DFT results

At the DFT (PBEsol) level, the (100) tetragonal Ge1 Si1 W1 surface (I4mm) (slab thickness = 4.9 Å) shows a mean distance to the nearest neighbour of 2.512 Å, a distance between the film's outermost nuclei of 3.556 Å and a shortest distance between two atoms of 2.419 Å.
According to PET-OMat-S (machine-learned potential), zinc-blende SiGe has an elastic Debye temperature of 438.9 K.
According to DFT (PBE), a (110) film of LiSi2N3 (about 9 Å thick (on the ordered crystal's own axes), with Cu for the outermost Li) has a computed smallest direct gap of 2.552 eV.
According to HSE06@PBE, neutral antisite Al on the Ga sublattice in rhombohedral Al1 Ga1 O3 (R3c) (40-atom simulation cell) has a computed widest gap near the Fermi level of 5.817 eV and a computed gap between filled and empty levels of 5.817 eV. Experimentally, Al1 Ga1 O3 (alloy, R-3c) has a band gap of 6.45 eV (film, XPS energy-loss onset).
According to PBE+D3(BJ), rhombohedral Se2 Sn1 Zn1 (R3m) has a volume of 26.8 Å³/atom.
At the DFT (PBEsol) level, cubic Ge3 Si5 (P4̄3m) shows a computed band gap of 0.38 eV.
At the PET-OMat-S+D3(BJ) (machine-learned potential) level, a 2D sheet of In1 Sb1 Se2 Te1 shows an energy of mixing from InSbTe3 and InSbSe3 as such sheets of 22.07 meV/atom.
At the DFT (r2SCAN) level, the (100) bct indium surface (slab thickness = 7.7 Å) shows a work function of 4.00 eV. When In (I4/mmm) is measured, the work function is 4.1 eV (approximate).
At the TPSS level, rhombohedral Hg1 Sr1 (R3̄m) shows a density of states within about 0.4 eV of the Fermi level of 0.647 states/eV per atom.
At the DFT (r2SCAN) level, a neutral Si vacancy (next to 5 Si and 5 Ti) in Ti2GeSi3 (C2) (36-atom cell) shows a density of states within about 0.4 eV of the Fermi level of 0.422 states/eV per atom.
According to PW91, the (110) cubic Cd1 In1 Li1 Ni1 surface (F4̄3m) (slab thickness = 9.0 Å) has a work function of 3.87 eV.
According to MACE-MPA-0+D3(BJ) (machine-learned potential), monoclinic Bi1 In1 Li1 Sb7 Te14 (Pm) has a shear modulus (Hill average) of 17.92 GPa, a Young's modulus (Hill average) of 46.40 GPa, a highest zone-centre vibration of the computed cell of 226.9 cm⁻¹, a Poisson's ratio (Hill average) of 0.294, a longitudinal speed of sound in a polycrystal of 3.044 km/s and a transverse speed of sound in a polycrystal of 1.643 km/s.